Calculated properties

SmOF (R-3m) / r2SCAN / G 66 GPa / E-modulus 172 GPa
SbAs (P63mc) / r2SCAN / G 14 GPa / E-modulus 35 GPa
KBa3AgHgSb2 (Pmm2) / r2SCAN / G 17 GPa / E-modulus 42 GPa
Cr$_4$C$_3$N (Pmm2, orthorhombic) / r2SCAN / G 282 GPa / E-modulus 674 GPa
ScTiPd3 (I4mm) / r2SCAN / G 42 GPa / E-modulus 115 GPa
Zr3C2Te (P63/mmc) / r²SCAN+rVV10 / G 114 GPa / E-modulus 279 GPa
Ca$_2$Y (I4/mmm, tetragonal) / PBEsol / G 11 GPa / E-modulus 27 GPa
In$_3$AlAs$_4$ (P$\bar{4}$3m, cubic) / r²SCAN+rVV10 / G 32 GPa / E-modulus 82 GPa
rutile SnO2 (P42/mnm) / r²SCAN+rVV10 / G 98 GPa / E-modulus 256 GPa; vs experimental value: shear modulus 101.7 GPa, Young's modulus 262 GPa (single crystal, Voigt-Reuss-Hill average of ultrasonic elastic constants)
Ag$_2$Cd$_2$GaAsSe$_6$ (Cm, monoclinic) / r2SCAN / G 13 GPa / E-modulus 35 GPa
ZrMo$_2$N$_4$ (Cc, monoclinic) / r2SCAN / G 124 GPa / E-modulus 321 GPa
Ba5Zr2Ti2NbN10 (P4) / r²SCAN+rVV10 / G 44 GPa / E-modulus 118 GPa
LaTiAsO6 (P6322) / r²SCAN+U / G 56 GPa / E-modulus 149 GPa
AcAlN$_2$ (P2$_1$2$_1$2$_1$, orthorhombic) / r2SCAN / G 60 GPa / E-modulus 155 GPa
Tb$_5$S$_7$ (C2/m, monoclinic) / r²SCAN+rVV10 / G 43 GPa / E-modulus 110 GPa
cesium trifluoride (R$\bar{3}$m, rhombohedral) / r2SCAN / G 9 GPa / E-modulus 24 GPa
BiZr$_3$Te$_2$ (P$\bar{6}$2m, hexagonal) / r2SCAN / G 62 GPa / E-modulus 153 GPa
NaLiPbSnBi$_6$ (P3m1, trigonal) / r²SCAN+rVV10 / G 14 GPa / E-modulus 35 GPa
LaHfN2 (Fd-3m) / r2SCAN / G 124 GPa / E-modulus 307 GPa
L10 NiCu / r2SCAN / G 71 GPa / E-modulus 189 GPa; vs experimental value: Cu0.5Ni0.5 (alloy, Fm-3m): Young's modulus 200 GPa (film, homogeneous annealed foil, (111) texture, in-plane, microtensile test)
LiMn3Te4 (P-43m) / r2SCAN / G 6 GPa / E-modulus 18 GPa
PaIrSn (F$\bar{4}$3m, cubic) / r2SCAN / G 53 GPa / E-modulus 142 GPa
Ni$_{11}$O$_{18}$ (C2/m, monoclinic) / r²SCAN+U / G 55 GPa / E-modulus 133 GPa
In$_7$As$_5$S$_3$ (Cm, monoclinic) / r²SCAN+rVV10 / G 18 GPa / E-modulus 47 GPa
GaAl$_2$C (P3m1, trigonal) / PBEsol / G 57 GPa / E-modulus 146 GPa
AuMo$_3$Te$_3$ (P6$_3$/m, hexagonal) / r²SCAN+rVV10 / G 20 GPa / E-modulus 54 GPa
Mg$_3$BiSb$_5$ (I2$_1$2$_1$2$_1$, orthorhombic) / r²SCAN+rVV10 / G 14 GPa / E-modulus 36 GPa
La$_3$Mg$_2$N$_4$ (R$\bar{3}$m, rhombohedral) / PBEsol / G 69 GPa / E-modulus 175 GPa
Na2In2Sb7As (P21/m) / r2SCAN / G 13 GPa / E-modulus 32 GPa
Rb$_2$KAg$_9$Au$_6$ (Cmmm, orthorhombic) / r2SCAN / G 26 GPa / E-modulus 69 GPa
face-centered cubic cobalt / r2SCAN / G 107 GPa / E-modulus 276 GPa; vs experimental value: Young's modulus 199.7 GPa (β (fcc), 298 K); Co (hcp (A3), P63/mmc): shear modulus 79.92 GPa
GaAl$_4$ (P$\bar{3}$m1, trigonal) / r2SCAN / G 32 GPa / E-modulus 85 GPa